DFT results

When Ag2BiTaO6 [R-3] is calculated with r²SCAN+rVV10, the density is 9.27 g/cm³ and the cohesive energy is 4.89 eV/atom. When TiRe4OsN2 [P-6m2] is calculated with PBEsol, the energy of formation is -0.4 eV/atom. We ran VASP (r²SCAN) with the Fermi model on 34 nm of Si with 4×10²⁰ cm⁻³ P on 5×10¹⁸ cm⁻³ B, after 0.001 s at 1250 °C with 3 times the interstitials and found that its drive-in is 11.6 nm, its sheet resistance is 138 Ω/sq, its slope at the junction is 1.57 nm/decade and its active dopant at the surface is 30.5 10¹⁹ cm⁻³. We ran r2SCAN on CrAl6 [Cmcm] and found that its volume is 16 Å³/atom. When C in Al8Ga28N36 is calculated with HSE06 with charge correction, and PBE+U band edges corrected to HSE06, the level above the valence edge is 1.110 eV. We ran PBEsol, at the ground state's structure on Sr2AlH4I3 [P2_1] and found that its estimated depth of Ce³⁺'s 5d level below the conduction band is 1.83 eV. When Cs3Sc2Br9 [P63/mmc] is calculated with derived from our DFT code (HSE06), and from the study of self-trapping (r²SCAN+rVV10, with the carrier's self-interaction removed), the computed band gap less the depth of the self-trapped hole's level is 2.17 eV. We ran HSE06 on Ba2CaB6O12 [R-3] and found that its computed band gap is 7.0 eV. As measured, Ba2CaB6O12 (R-3) has an optical gap of 6.97 eV (single crystal, UV transmission cutoff).